First-principles data

MEAM (force field) run on Fe (Fm-3m) finished: atomic volume = 11 Å^3/atom; vs measured: volume = 11.58 Å³/atom (diffraction)
DFT-PBE run on monoclinic InN6Sc5 (P2/m, monoclinic), ε_[010] = +2%, uniaxial finished: atomic volume = 12 Å^3/atom
DFT-PBEsol run on rhombohedral CoMo2NiSi2 (R-3m, rhombohedral), ε_[11-20] = -1.5%, uniaxial finished: atomic volume = 14 Å^3/atom
DFT (LDA) run on cubic BaO3Zr finished: atomic volume = 14 Å^3/atom; vs measured: volume = 14.73 Å³/atom (diffraction)